Calculated properties

Crystal  Space group  Theory  Result  experimental value
orthorhombic LuFeO3  Pnma  HSE06+D3  a 5.519 Å; cell length b 7.518 Å; unit-cell parameter c 5.173 Å  a = 5.547, b = 7.565, c = 5.213 Å (diffraction, on the paper's own axes)
Ba3Gd2P4S16  Pbcn  PBE+D3  volume per atom 24.4 Å³ per atom  volume = 24.87 Å³/atom (293 K, diffraction)